CoP<sub>2</sub> (Pnnm, no. 58), compare: structure / GGA-PBE / V<sub>atom</sub> (PBE): 13.11 Å3/atom / ΔE<sub>f</sub> (PBE): -0.534 eV atom⁻¹
ZnAl<sub>2</sub> (Pnma, no. 62), compare: mixture / GGA-PBE / V<sub>atom</sub> (PBE): 16.17 Å3/atom / ΔE<sub>f</sub> (PBE): 0.030 eV atom⁻¹
LiBePdBr<sub>5</sub> (Pm, no. 6), compare: mixture / GGA-PBE / V<sub>atom</sub> (PBE): 31.04 Å3/atom / ΔE<sub>f</sub> (PBE): -0.880 eV atom⁻¹
Li<sub>2</sub>TmTl<sub>5</sub> (P4/mmm, no. 123), compare: mixture / GGA-PBE (remark: 4f levels left out) / V<sub>atom</sub> (PBE): 24.36 Å3/atom / ΔE<sub>f</sub> (PBE): -0.177 eV atom⁻¹
Mg<sub>3</sub>Cu<sub>2</sub>Sn<sub>3</sub> (Imm2, no. 44), compare: mixture / GGA-PBE / V<sub>atom</sub> (PBE): 22.18 Å3/atom / ΔE<sub>f</sub> (PBE): -0.111 eV atom⁻¹
Mo<sub>6</sub>IrSi (Pm-3, no. 200), compare: mixture / GGA-PBE / V<sub>atom</sub> (PBE): 15.18 Å3/atom / ΔE<sub>f</sub> (PBE): -0.217 eV atom⁻¹
rock-salt HfN (Fm-3m, no. 225), compare: structure / GGA-PBE / V<sub>atom</sub> (PBE): 11.75 Å3/atom / ΔE<sub>f</sub> (PBE): -1.656 eV atom⁻¹ [experiment: volume = 11.53 Å³/atom (diffraction), formation enthalpy = -88.2 kcal/mol, or -1.91 eV/atom (B1, 298 K)]
CaY<sub>2</sub>C<sub>6</sub> (C2/m, no. 12), compare: mixture / GGA-PBE / V<sub>atom</sub> (PBE): 14.40 Å3/atom / ΔE<sub>f</sub> (PBE): -0.139 eV atom⁻¹
Ti2B2O (P-6m2), compare: mixture / GGA-PBE / V<sub>atom</sub> (PBE): 9.17 Å3/atom / ΔE<sub>f</sub> (PBE): -1.602 eV atom⁻¹
Li<sub>3</sub>(N<sub>3</sub>)Br<sub>2</sub> (C2/m, no. 12), compare: mixture / GGA-PBE / V<sub>atom</sub> (PBE): 16.38 Å3/atom / ΔE<sub>f</sub> (PBE): -0.816 eV atom⁻¹
TaNBr (Pmmn, no. 59), compare: mixture / GGA-PBE / V<sub>atom</sub> (PBE): 22.22 Å3/atom / ΔE<sub>f</sub> (PBE): -1.001 eV atom⁻¹
Pd<sub>2</sub>Cu<sub>2</sub>Zn<sub>3</sub>Sn (R-3m, no. 166), compare: mixture / GGA-PBE / V<sub>atom</sub> (PBE): 14.96 Å3/atom / ΔE<sub>f</sub> (PBE): -0.262 eV atom⁻¹